r2SCANh run on cubic Na₂WO₄ (remark: without LO-TO splitting) finished: top optical phonon = 959 cm-1; vs lab value: highest zone-centre phonon = 930 cm⁻¹ (cubic spinel, ceramic, Raman spectroscopy)
r2SCAN meta-GGA run on BaPd₃Ge [Imma, orthorhombic] finished: energy of formation = -0.7 eV/atom